Simulation summary

Crystal; Space group; System; Functional; Result; measured
ordered Cs0.25K0.25Rb0.5BrF; Amm2, #38; -; SevenNet-0 (machine-learned potential); ΔHf -1.86 eV atom⁻¹; -
α-hafnium metal; -; -; rMS-RPBEl; cell volume per atom 22.0 Å3/atom; volume = 22.35 Å³/atom (diffraction)
YPdP; P63/mmc; +1% biaxial strain in the (0001) plane; HISS; cell volume per atom 18.8 Å3/atom; -
Na4H3F; I4/mmm; -; PBEsol; "mh* (harmonic average over directions) 1.401 m_0; GH 22.20 GPa; E_Hill 52.94 GPa; stiffness matrix element C11 57.00 GPa; stiffness matrix element C12 15.28 GPa"; -
monoclinic zinc tungsten oxide; -; uniaxial [001] strain of -1.2%; HSE06; calculated Eg 4.41 eV; -
dimagnesium silicate (Mg2SiO4); P-3m1, #164; (0001) in-plane biaxial strain of +1%; r2SCAN; "lowest optical phonon frequency at Γ (imaginary shown as negative) 157.6 cm^-1; ⟨ε∞⟩ 2.704; directionally averaged long-wavelength refractive index 1.644; refractive index difference ne − no 0.021"; "unstrained Mg2SiO4 (forsterite, Pnma): size of the birefringence = 0.035 (at 589 nm, gamma minus alpha); unstrained Mg2SiO4 (olivine): refractive index = 1.651 (at 589 nm, mean index)"
MnCo2Ge; Fm-3m; at 10 GPa; HSE06; lowest optical phonon frequency at Γ (imaginary shown as negative) 236.4 cm^-1; -
Cs2I4Pb; C2/m, #12; -; PBEsol; ΔHf -1.34 eV atom⁻¹; -